DFT results

When orthorhombic IrAl5 (Pmmm) (biaxial ε_∥ = +2.4%, (010) plane) is calculated with r2SCAN meta-GGA, the lattice constant a is 2.930 Å, the lattice constant b is 3.709 Å, the lattice constant c is 8.439 Å, the density is 5.923 g/cm³, the mean distance to the nearest neighbour is 2.695 Å and the shortest distance from Ir to its first shell of neighbours is 2.697 Å.

We ran r2SCAN meta-GGA on tetragonal Nb3Mn2Pd (P4/mmm) and found that its lattice constant a is 2.969 Å, its lattice constant c is 10.21 Å, its density is 9.136 g/cm³, its mean distance to the nearest neighbour is 2.659 Å and its mean distance from Pd to its 12 nearest neighbours is 2.918 Å.

We ran r2SCAN meta-GGA on V2Ru5Ir (Amm2) and found that its lattice constant a is 4.240 Å, its lattice constant b is 5.414 Å, its lattice constant c is 9.402 Å, its density is 12.30 g/cm³ and its mean distance to the nearest neighbour is 2.618 Å.

When rhombohedral Pb4SnSe2Te3 (R3m) (biaxial ε_∥ = -1.5%, (0001) plane) is calculated with r2SCAN meta-GGA, the lattice constant a is 4.427 Å, the lattice constant c is 55.89 Å, the density is 7.815 g/cm³, the mean distance to the nearest neighbour is 3.134 Å, the shortest distance from Sn to its first shell of neighbours is 3.146 Å and the longest distance from Sn to its first shell of neighbours is 3.172 Å.

We ran DFT (PBEsol) on GdAsO4 (I41/amd) and found that its lattice constant a is 7.137 Å, its lattice constant c is 6.338 Å, its density is 6.092 g/cm³, its mean distance to the nearest neighbour is 1.803 Å, its shortest distance from Gd to its first shell of neighbours is 2.327 Å and its longest distance from Gd to its first shell of neighbours is 2.437 Å. Measurements on GdAsO4 (I41/amd) find a = 7.14, c = 6.34 Å (diffraction).

We ran HSE06 hybrid DFT on tetragonal CsGaF4 (P4/mmm) and found that its lattice constant a is 3.900 Å and its density is 4.634 g/cm³.

We ran r2SCAN meta-GGA on kesterite Cu2ZnSnS4 and found that its lattice constant a is 5.414 Å, its lattice constant c is 10.82 Å, its density is 4.601 g/cm³ and its mean distance to the nearest neighbour is 2.322 Å. In experiments on it, a = 5.411, c = 10.831 Å (powder, XRD) and the density is 4.404 g/cm³ (single crystal).

When SnGe3Si6 (I-4m2) (-3% uniaxial strain along [110]) is calculated with r2SCAN meta-GGA, the lattice constant a is 3.927 Å, the lattice constant c is 28.36 Å, the density is 3.837 g/cm³, the mean distance to the nearest neighbour is 2.400 Å, the shortest distance from Sn to its first shell of neighbours is 2.543 Å and the longest distance from Sn to its first shell of neighbours is 2.543 Å.

We ran r2SCAN meta-GGA on orthorhombic ordered W0.75Mo0.25Ta2 (Immm) (P = 8 GPa) and found that its lattice constant a is 4.550 Å, its lattice constant b is 6.442 Å, its lattice constant c is 13.61 Å, its density is 17.44 g/cm³, its mean distance to the nearest neighbour is 2.764 Å and its shortest distance from W to its first shell of neighbours is 2.768 Å.

When B2 NiMn (Pm-3m) is calculated with r2SCAN meta-GGA, the lattice constant a is 2.920 Å, the density is 7.576 g/cm³, the mean distance to the nearest neighbour is 2.529 Å and the mean distance from Ni to its 8 nearest neighbours is 2.529 Å. In experiments on it, a = 2.97 Å (β, cubic, powder, precipitate isolated from aged Fe-Ni-Mn martensite, X-ray diffraction).

We ran HSE06 hybrid DFT on Ba2LaRuO6 (P-1) (+1% biaxial strain in the (100) plane) (remark: not the ground state) and found that its lattice constant a is 5.987 Å, its lattice constant b is 6.068 Å, its lattice constant c is 6.100 Å, its density is 6.471 g/cm³, its mean distance to the nearest neighbour is 2.160 Å and its shortest distance from Ba to its first shell of neighbours is 2.785 Å.

We ran r2SCAN meta-GGA on trigonal In3NAsSb (P3m1) (under uniaxial strain of -0.5% in the [1-100] direction) and found that its lattice constant a is 4.118 Å, its lattice constant c is 10.49 Å, its density is 5.960 g/cm³, its mean distance to the nearest neighbour is 2.444 Å, its shortest distance from In to its first shell of neighbours is 2.162 Å and its longest distance from In to its first shell of neighbours is 2.742 Å.

We ran r2SCAN meta-GGA on RbNaTeCl6 (P312) (-1.2% uniaxial strain along [1-100]) and found that its lattice constant a is 6.952 Å, its lattice constant c is 7.131 Å, its density is 2.475 g/cm³, its mean distance to the nearest neighbour is 2.667 Å, its shortest distance from Na to its first shell of neighbours is 2.782 Å and its longest distance from Na to its first shell of neighbours is 2.790 Å.

When rhombohedral GeSb2Te4 (R3m) is calculated with rVV10, the lattice constant a is 4.320 Å, the lattice constant c is 43.20 Å, the density is 5.897 g/cm³, the mean distance to the nearest neighbour is 3.022 Å, the shortest distance from Te to its first shell of neighbours is 2.878 Å and the longest distance from Te to its first shell of neighbours is 3.360 Å. Experimentally, GeSb2Te4 (stable, layered, R-3m) has a density of 6.467 g/cm³ (calculated from lattice parameters).

We ran r2SCAN+D3(BJ) on HfZrTiSe6 (P312) (at 1 GPa) and found that its lattice constant a is 6.375 Å, its lattice constant c is 6.022 Å, its density is 6.201 g/cm³, its mean distance to the nearest neighbour is 2.591 Å, its shortest distance from Ti to its first shell of neighbours is 2.572 Å and its longest distance from Ti to its first shell of neighbours is 2.572 Å.

When tetragonal Be2CdHgTe4 (I-4) is calculated with r2SCAN meta-GGA, the lattice constant a is 6.164 Å, the lattice constant c is 11.86 Å, the density is 6.200 g/cm³ and the mean distance to the nearest neighbour is 2.556 Å.